Simulation summary

When trigonal Fe2Co3Si (P-3m1, trigonal) is calculated with HSEsol, the calculated E_gap is 0.00 eV. Experimentally, Sr2GeSe4 (Ama2) has a band gap of 2.0 eV (optical). We ran HSE06 hybrid DFT on Sr2GeSe4 (P21/m) and found that its calculated E_gap is 2.34 eV.